At the DFT-PBE level, TaSbSe5 (Cmcm, no. 63) shows a density of states within about 0.4 eV of the Fermi level of 0.398 states/eV per atom.

According to DFT-PBEsol, ordered Ga0.75Al0.25As (R3m, no. 160) (+2% uniaxial strain along [1-100]) has a calculated smallest direct gap of 0.478 eV. Experimentally, Ga0.75Al0.25As (alloy, F-43m) has a band gap of 1.81 eV (film, 300 K, direct, reflectivity).

According to DFT (LDA), LuTaO4 (I-4m2, no. 119) has a lowest optical phonon at the zone centre (negative if imaginary) of 68.75 cm⁻¹, a mean electronic relative permittivity of 4.495, a long-wavelength refractive index (mean over directions) of 2.120 and a birefringence (extraordinary less ordinary index) of -0.102. In the lab, LuTaO4 (M'-type fergusonite, P2/a, P2/c) shows an electronic permittivity of 4.18 (ceramic, 300 K, infrared reflectivity fit).

According to DFT-PBEsol, VTa2NbO8 (Pmmm, no. 47) has a magnetic moment of 0.20 μB per atom.

According to DFT-PBE, B2NSb (R3m, no. 160) has a volume of 12.3 Å³ per atom.

At the DFT-PBEsol level, brannerite-type ZnV2O6 (C2/m, no. 12) (-2.4% biaxial strain in the (001) plane) shows a volume of 10.9 Å³ per atom. Measurements on unstrained ZnV2O6 (C2) find a volume of 11.07 Å³/atom (diffraction).

At the DFT (r2SCAN) level, CaF2 (Pmc21) shows a calculated band gap of 7.02 eV. In experiments on CaF2 (Fm-3m), the band gap is 12.1 eV (bulk).

According to revTPSS, Pb2HfSnO6 (P4/mmm, no. 123) (at 5 GPa) has a calculated smallest direct gap of 2.517 eV.

According to DFT-PBEsol, a two-dimensional structure of CdI2 (-0.8% biaxial strain in its plane) has an ionization energy of 6.22 eV.

According to DFT-PBEsol, HfWCSi (R3m, no. 160) has a formation energy of -0.37 eV per atom.

At the DFT (LDA) level, Pb3ZrSn2O9 (Cmmm) (remark: doubtful: it includes the strain energy of another functional's geometry) shows a formation energy of -2.01 eV per atom.

At the DFT-PBE level, a two-dimensional structure of W2SnS5Se (remark: doubtful) shows a work function of 5.46 eV.

At the DFT (r2SCAN) level, W shows a volume of 16.0 Å³ per atom. Experimentally, W (Im-3m) has a volume of 15.85 Å³/atom (diffraction).

According to DFT (r2SCAN), CuS (P42/mmc, no. 131) (+1.5% uniaxial strain along [110]) has a lattice constant a of 3.444 Å, a lattice constant c of 6.017 Å, a density of 4.451 g/cm³, a mean distance to the nearest neighbour of 2.286 Å, a shortest distance from S to its first shell of neighbours of 2.286 Å and a longest distance from S to its first shell of neighbours of 2.286 Å. In experiments on unstrained CuS (P63/mmc), the density is 4.6 g/cm³ (288 to 298 K).

At the HSE06@PBE level, a sheet of HfPt2SSe5 (+2% uniaxial strain along a shortest lattice vector, other dimensions held) shows a calculated smallest direct gap of 1.859 eV.

According to r2SCAN+D3(BJ), Al4Se3S (P3m1) has a density of 3.255 g/cm³, a mean distance to the nearest neighbour of 2.407 Å, a lattice constant a of 3.693 Å, a lattice constant c of 32.56 Å and a mean distance from the Al site to its 4 nearest neighbours of 2.449 Å.

At the DFT-PBEsol level, PdMnSbBi (P3m1, no. 156) (-0.75% biaxial strain in the (0001) plane) shows a lattice constant a of 4.148 Å, a lattice constant c of 5.588 Å, a density of 9.812 g/cm³, a mean distance to the nearest neighbour of 2.733 Å, a shortest distance from Pd to its first shell of neighbours of 2.700 Å and a longest distance from Pd to its first shell of neighbours of 2.888 Å.

At the DFT-PBEsol level, CoPdB (Ima2, no. 46) shows a volume of 10.0 Å³ per atom.

According to DFT (r2SCAN), AlGaSbAs (Cm) (remark: doubtful: the gap is so narrow that the bands may be inverted) has a hole mass (harmonic mean over directions) of 0.138 m_e.

At the DFT-PBE level, L21 NbRu2Al shows a density of states within about 0.2 eV of the Fermi level of 0.075 states/eV per atom, a shear modulus (Hill average) of 118.4 GPa, a Young's modulus (Hill average) of 303.3 GPa, an elastic constant C11 of 399.5 GPa, an elastic constant C12 of 146.3 GPa and an elastic constant C44 of 113.2 GPa.

According to DFT-PBE, CsCl-type LiHg (Pm-3m) has a density of states within about 0.2 eV of the Fermi level of 0.316 states/eV per atom and a mean Fermi velocity of 11.49 10⁵ m/s.

At the rigid-ion Morse (force field) level, SrZnO2 (Pnma, no. 62) shows a volume of 13.9 Å³ per atom. In experiments on it, the volume is 13.90 Å³/atom (diffraction).

At the HSE06@PBE level, ordered Ca0.5Ba0.5HfO3 (Amm2, no. 38) shows a calculated band gap of 5.56 eV.

At the DFT-PBE level, Si5C3Ge2 (Imm2, no. 44) (at 6 GPa) shows a volume of 14.3 Å³ per atom.

According to DFT-PBEsol, Ga5AlP6 (Cm) (+2% biaxial strain in the (001) plane) has a hole mass (harmonic mean over directions) of 0.226 m_e, an energy relative to the unstrained cell of 9.051 meV/atom and a mean in-plane stress, positive in tension of 3.617 GPa.

At the MACE-MPA-0 (machine-learned potential) level, ordered TaMoGe1.5Si2.5 (Amm2, no. 38) shows a volume of 14.6 Å³ per atom.

According to DFT-PBEsol, Mg2Zn3CdO6 (Cm, no. 8) (+3% uniaxial strain along [010]) has a calculated smallest direct gap of 1.194 eV.

At the DFT-PBE level, InHgAsS3 (Cc) shows a formation energy of -0.15 eV per atom.

According to optB88-vdW, zinc-blende TaN has a density of states within about 0.2 eV of the Fermi level of 0.639 states/eV per atom and a mean Fermi velocity of 3.830 10⁵ m/s.

According to WC, Na2Mg2CS (P4mm, no. 99) has a hole mass (harmonic mean over directions) of 0.927 m_e.

According to DFT (r2SCAN), delta-MoN (P63mc, no. 186) (+1.6% biaxial strain in the (0001) plane, other dimensions held) has a mean distance to the nearest neighbour of 2.156 Å, a shortest distance from Mo to its first shell of neighbours of 2.145 Å and a longest distance from Mo to its first shell of neighbours of 2.246 Å.

According to DFT (LDA), ScInO3 (R32) (remark: doubtful: it includes the strain energy of another functional's geometry) has a formation energy of -2.90 eV per atom.